## Ga₃AsP₂(100) (Cmc2₁, no. 36), film 11.6 angstroms in thickness
PET-OMat-S (machine-learned potential) results
γ_surf: 0.6 J m-2

## Ca₂SiCO₆ (R32, no. 155)
DFT (PBE) results
ρ: 2.644 g/cm3
average nearest-neighbor distance ⟨dNN⟩: 1.622 Å
a: 5.264 Å
unit-cell edge length c: 16.98 Å
avg. distance from C to its 3 NNs: 1.305 Å
avg. distance from Si to its 3 NNs: 1.580 Å

## ordered Hf₀.₅Ti₀.₂₅Zr₀.₂₅O₂ (Amm2, no. 38)
PET-MAD-S 1.6 (machine-learned potential) results
mean atomic volume: 11 Å3/atom

## kesterite Ag₂ZnGeS₄ (I4̄, no. 82), substitutional indium impurity at the germanium site, on 1 of 4 sublattice sites
DFT (PBEsol) results
remark: doubtful
total spin moment per cell: 0.449 μ_B
largest local spin magnetic moment μ_spin: 0.021 μ_B

## intermetallic RuRh(112̄0) (R3̄m, no. 166), film 8.1 angstroms in thickness
r2SCAN meta-GGA results
density of states N(E) averaged over approximately EF ± 0.2 eV: 1.429 states/eV per atom

## intermetallic WNb, (100) slab, with a thickness of about 10 Å
DFT (PBE) results
work function: 3.8 eV

## ordered Hf₁.₅Ti₀.₅CN (P4mm, no. 99)
DFT (PBE) results
a: 3.218 Å
unit-cell edge length c: 9.056 Å

## 1T-chromium ditelluride, atomically thin sheet, 1 monolayer
vdW-DF-C09 results
magnetic moment per atom: 0.8 μ_B/atom

## scandium gallium zinc oxide (ScGaZnO₄) (R3m, no. 160)
MACE-MPA-0 (machine-learned potential) results
ΔHf: -2.5 eV per atom

## ordered In₀.₅Ga₀.₅S (P3̄m1, no. 164), atomically thin sheet, thickness of 2 layers
PBE+D3 results
hole effective mass mh* harmonically averaged over directions: 5.365 m₀

## barium silver sulfide (BaAg₂S₂) (P3̄m1, no. 164), (112̄0) slab, film 6.6 angstroms in thickness
SevenNet-0 (machine-learned potential) results
γ_surf: 0.4 J m-2

## InPb (R-3m), (11-20) surface, 7.0 Å film
DFT (PBE) results
γ_surf: 0.3 J m-2

## intermetallic NiCu(110) (C2/m, no. 12), film 9.5 angstroms in thickness
WC results
calculated band-gap energy: 0.0 eV

## HfSSe (P3m1, no. 156), atomically thin sheet, thickness of 4 layers
DFT (PBEsol) results
remark: doubtful
VBM depth below vacuum: 6.0 eV

## lithium manganese(II) phosphate(100) (I4̄, no. 82), film 7.2 angstroms in thickness
DFT (PBEsol) results
largest local spin magnetic moment μ_spin: 3.829 μ_B

## rock-salt lead monotelluride
r2SCAN+rVV10 results
calculated band-gap energy: 1.0 eV
measured: band gap = 0.29 eV (powder, diffuse reflectance)

## Pt2STe (R3m), sheet, 4 layers
PBE+D3(BJ) results
density of states N(E) averaged over approximately EF ± 0.2 eV: 0.523 states/eV per atom

## rock-salt calcium monotelluride
mBJ results
remark: doubtful
calculated gap between the highest occupied and lowest unoccupied levels: 0.178 eV

## Ga3Al2As2P3 (Cm)
DFT-LDA results
mean atomic volume: 21 Å3/atom

## ordered Ga₀.₅Al₀.₅N(112̄0) (P3m1, no. 156), film 4.7 angstroms in thickness
vdW-DF results
electron affinity χ: 3.8 eV

## intermetallic RuIr(110) (P4/mmm, no. 123), film 3.8 angstroms in thickness
DFT (PBE) results
remark: doubtful: it includes the strain energy of another functional's geometry
γ_surf: 3.0 J m-2

## intermetallic AgCuPdSn(100) (Pmn2₁, no. 31), film 4.5 angstroms in thickness
MS2 results
remark: doubtful: it includes the strain energy of another functional's geometry
γ_surf: 1.1 J m-2

## rutile vanadium(IV) oxide(001) (P4₂/mnm, no. 136), film 4.1 angstroms in thickness
DFT (PBEsol) results
work function: 4.6 eV
measured: VO2 (P21/c): work function = 4.81 eV

## ScSbSeTe₂ (R3m, no. 160), atomically thin sheet, 1 monolayer
PBE+D3(BJ) results
energy of cleavage: 0.6 J m-2

## LuNaSSe(110) (I4₁md, no. 109), film 11.9 angstroms in thickness
vdW-DF-cx results
calculated band-gap energy: 2.1 eV

## monoclinic cobalt monogermanide(010), film 9.3 angstroms in thickness
DFT (PBEsol) results
density of states N(E) averaged over approximately EF ± 0.2 eV: 0.842 states/eV per atom

## gallium monoselenide(112̄0) (P6₃/mmc, no. 194), film 13.4 angstroms in thickness
DFT (PBE) results
γ_surf: 0.3 J m-2

## AsPN₂F₄ (Cm, no. 8), substitutional silicon impurity at the nitrogen site (site 1 of 2), on 1 of 6 sublattice sites
HSE06@PBE results
remark: doubtful
calculated largest eigenvalue gap in the neighborhood of the Fermi level: 1.782 eV

## Cs₂Na₂PBr (P4mm, no. 99)
DFT (PBE) results
a: 5.178 Å
unit-cell edge length c: 8.251 Å

## chromium gallium carbide MAX phase(112̄0) (P6₃/mmc, no. 194), film 7.1 angstroms in thickness
DFT (PBEsol) results
remark: doubtful
γ_surf: 2.8 J m-2

## ordered Sc₀.₅In₀.₅N, (010) slab, roughly 9 Å in thickness, outermost Sc sites occupied by Al
DFT (PBE) results
electron affinity χ: 3.9 eV

## VSiC₂ (P3m1, no. 156), substitutional gallium impurity at the silicon site (site 2 of 2), on 1 of 8 sublattice sites
DFT-LDA results
remark: doubtful: the average over energy may be far from the value at the Fermi level itself, and can even change the other way
density of states N(E) averaged over approximately EF ± 0.4 eV: 0.446 states/eV per atom